SevenNet-l3i5+D3(BJ) (machine-learned potential) predicts that rhombohedral SnInTe (R-3m) has an elastic constant C44 of 6.03 GPa and a Poisson's ratio (Hill average) of 0.337. HSE06 predicts that an isolated sheet of CrCoS2Br2 (+2% uniaxial strain along a shortest lattice vector) has an electron affinity of 5.2 eV. LDA gives orthorhombic AgTi2Zr2 (Cmmm) (remark: doubtful: it includes the strain energy of another functional's geometry) a formation energy of 0.0 eV per atom. r2SCAN predicts that monoclinic Sc2Ba2O5 (C2/m) has a formation energy of -3.4 eV per atom. MACE-MPA-0 (machine-learned potential) predicts that trigonal Zn3Pd2 (P-3m1) has a formation energy of -0.4 eV per atom. r2SCAN predicts that monoclinic InPt2Ca2 (C2/c) (+1.5% biaxial strain in the (100) plane) has a lattice constant a of 9.976 Å, a lattice constant b of 5.770 Å, a lattice constant c of 8.268 Å, a density of 8.457 g/cm³, a mean distance to the nearest neighbour of 2.816 Å and a shortest distance from Ca to its first shell of neighbours of 3.051 Å. When InPt2Ca2 (C2/c) is measured, a = 10.043, b = 5.689, c = 8.131 Å (X-ray powder and single-crystal diffraction, on the paper's own axes). LDA predicts that cubic IrMnMoGe (F-43m) has a formation energy of -0.1 eV per atom. r2SCAN+rVV10 predicts that NiO2 (Fm-3m) has a density of states within about 0.2 eV of the Fermi level of 0.739 states/eV per atom, a mean Fermi velocity of 2.753 10⁵ m/s and an energy relative to the P-3m1 structure of 584.0 meV/atom. r2SCAN+D4 predicts that C4H5F3O3 (P-1) has a volume of 10 Å³ per atom. Measurements on C4H5F3O3 (P-1) find a volume of 9.98 Å³/atom (100 K, diffraction). MACE-MPA-0 (machine-learned potential) gives tetragonal Au8Fe (I4/mmm) a volume of 18 Å³ per atom. HSE12s predicts that tetragonal WZn3N4 (I-42m) has a volume of 12 Å³ per atom. EAM (force field) gives tetragonal NiAu9Ta2 (P4/mmm) (remark: doubtful: it relaxed to a cell whose proportions differ from the given one's by over 8%) an elastic constant C11 of 148.1 GPa, an elastic constant C12 of 166.4 GPa, an elastic constant C13 of 153.9 GPa, an elastic constant C33 of 167.0 GPa and an elastic constant C44 of 44.27 GPa. LDA gives triclinic GaAl3Y4O12 (P-1) a calculated band gap of 5.5 eV. MACE-MPA-0 (machine-learned potential) predicts that tetragonal GaNi6Mg (P4/mmm) has a formation energy of -0.2 eV per atom. rev-vdW-DF2 predicts that rhombohedral Y2MgTe4 (R-3m) (on the lattice of MgBi2Te4) has a bulk modulus of 28 GPa. PET-OMat-S (machine-learned potential) predicts that orthorhombic Sn2Mn2LaN (Cmmm) has an elastic Debye temperature of 280.3 K.